* ordered In0.5Ga0.5N [R3m], +1.5% uniaxial strain along [0001]: DFT-PBEsol elastic stiffness coefficient c44 58.46 GPa, energy relative to the unstrained structure 2.342 meV per atom, applied uniaxial stress (σ > 0 for tension) 4.115 GPa, Poisson's ratio ν_H in the Hill approximation 0.296, polycrystalline longitudinal sound velocity 6.098 km/s, polycrystalline transverse sound velocity 3.285 km/s
* CuAl3 [Pm-3m]: DFT-PBEsol elastic stiffness coefficient c44 30.33 GPa, Poisson's ratio ν_H in the Hill approximation 0.326, polycrystalline longitudinal sound velocity 6.133 km/s, polycrystalline transverse sound velocity 3.117 km/s, Debye temperature derived from elastic moduli 423.9 K
* Ti3Ni2 [P-3m1]: DFT-r2SCAN (remark: doubtful) elastic stiffness coefficient c44 41.55 GPa, Poisson's ratio ν_H in the Hill approximation 0.372, polycrystalline longitudinal sound velocity 5.748 km/s, polycrystalline transverse sound velocity 2.593 km/s, Debye temperature derived from elastic moduli 351.1 K
* c-BN: DFT-PBEsol elastic stiffness coefficient c44 456.2 GPa, Poisson's ratio ν_H in the Hill approximation 0.123, Vickers hardness (empirical model) 58.62 GPa, polycrystalline longitudinal sound velocity 16.04 km/s, polycrystalline transverse sound velocity 10.51 km/s, Debye temperature derived from elastic moduli 1901 K [experimental value: C44 480 GPa (cubic), Poisson's ratio 0.15 (cubic), Knoop hardness 4500 kgf/mm² (cubic), longitudinal speed of sound 16000 m/s, or 16 km/s (zinc blende, orientational average, inelastic X-ray scattering), transverse speed of sound 10780 m/s (zinc blende, average calculated from measured elastic moduli), Debye temperature 1860 K (calorimetric, T→0 limit from published cryogenic heat capacities)]
* rock-salt CaO [Fm-3m]: DFT-PBEsol elastic stiffness coefficient c44 77.24 GPa, Poisson's ratio ν_H in the Hill approximation 0.219, polycrystalline longitudinal sound velocity 8.051 km/s, polycrystalline transverse sound velocity 4.831 km/s, Debye temperature derived from elastic moduli 667.4 K [experimental value: C44 80.6 GPa (298 K, quoted from Dragoo and Spain), Poisson's ratio 0.223 (rock salt, 273 K, Hill average of single-crystal constants, ultrasonic pulse), longitudinal speed of sound 8.155 km/s (rock salt, 298 K, Hill average of single-crystal constants, ultrasonic pulse), transverse speed of sound 4.93 km/s (rock salt, polycrystal), Debye temperature 673 K (rock salt, single crystal, 298 K, from elastic constants, Hill average from single-crystal constants)]
* half-Heusler PtHfGe: DFT (LDA) elastic stiffness coefficient c44 84.93 GPa, Poisson's ratio ν_H in the Hill approximation 0.328, polycrystalline longitudinal sound velocity 4.463 km/s, polycrystalline transverse sound velocity 2.260 km/s, Debye temperature derived from elastic moduli 284.5 K
* NbSiC [P4/nmm]: PET-MAD-S 1.6 (machine-learned potential) elastic stiffness coefficient c44 19.85 GPa, Poisson's ratio ν_H in the Hill approximation 0.358
* Al2NP [R3m]: DFT-PBE elastic stiffness coefficient c44 51.62 GPa, Poisson's ratio ν_H in the Hill approximation 0.278, Vickers hardness (empirical model) 8.642 GPa, polycrystalline longitudinal sound velocity 8.341 km/s, polycrystalline transverse sound velocity 4.626 km/s, Debye temperature derived from elastic moduli 617.2 K